First-principles data

Al1 In5 P6 in P-4m2, No. 115 | PET-OMAD-S (machine-learned potential) | volume: 24 Å³/atom
hexagonal gadolinium oxide in P-3m1, No. 164, [1-100] axis strained uniaxially by -4.5% | HSE06+D3(BJ) | magnetic moment: 2.8 μB/atom
Ge1 N4 Si2 in Cc, No. 9, -1% (001) biaxial strain | HSE06@PBE | computed band gap: 4.8 eV
Na1 O2 V1 in C2/m, No. 12, -1% (001) biaxial strain | PBEsol | volume: 10 Å³/atom
Al4TeSeS2 in P3m1, at 6 GPa | r2SCAN+D3(BJ) | hole mass (harmonic mean over directions): 0.301 m_e
Ni1 Pt3 Si4 in P2<sub>1</sub>/m, No. 11, +3.6% shear deformation between [100] and [010] | PBEsol | density of states within about 0.4 eV of the Fermi level: 0.265 states/eV per atom | energy relative to the unstrained cell: 4.393 meV/atom | shear stress: 2.787 GPa
LiTaF3 in P63/mmc, -2.4% uniaxial strain along [1-100], other dimensions held | PBEsol | mean distance to the nearest neighbour: 1.850 Å | shortest distance from Li to its first shell of neighbours: 1.781 Å | longest distance from Li to its first shell of neighbours: 1.784 Å
Mg2 O5 Zn3 in Cm, No. 8 | rigid-ion Morse (force field) (remark: without LO-TO splitting) | highest zone-center phonon: 647 cm-1
Co3 Cu3 Ni2 in P-6m2, No. 187 | PET-OMat-S (machine-learned potential) | shear modulus (Hill average): 43.94 GPa | Young's modulus (Hill average): 120.1 GPa | elastic constant C11: 234.8 GPa | elastic constant C12: 148.2 GPa | elastic constant C13: 77.50 GPa | elastic constant C33: 279.3 GPa
As1 Ga3 O12 P2 in C2, No. 5, (001) biaxial strain, ε<sub>∥</sub> = +1.6%, ε<sub>⊥</sub> = 0 | PBEsol | energy relative to the unstrained cell: 0.927 meV/atom | mean in-plane stress, positive in tension: 1.117 GPa
Ca1 Hf1 O6 Sn1 Sr1 in F-43m, No. 216 | MACE-MPA-0+D3(BJ) (machine-learned potential) | volume: 14 Å³/atom
Ge2 Se1 Te1 in Pmn2<sub>1</sub>, No. 31, +3.38% shear deformation between [001] and [010] | GW (G0W0 from PBEsol) | computed smallest direct gap: 0.868 eV
C2 N2 S2 Sr1 in C2/c, No. 15, [010] axis strained uniaxially by -2.4% | PET-OMat-S (machine-learned potential) | volume: 20 Å³/atom [expt.: unstrained C2 N2 S2 Sr1 (C2/c): volume = 19.12 Å³/atom (diffraction)]
In2O in Pn-3m | LDA | lowest optical phonon at the zone centre (negative if imaginary): -96.30 cm⁻¹
L10 PtPd in P4/mmm, No. 123, +1.5% (001) biaxial strain | PBE | strain normal to the (001) plane: -2.075 %
Bi1 Sb1 Te3, two-dimensional (2D) nanosheet | PBE | hole mass (harmonic mean over directions): 0.551 m_e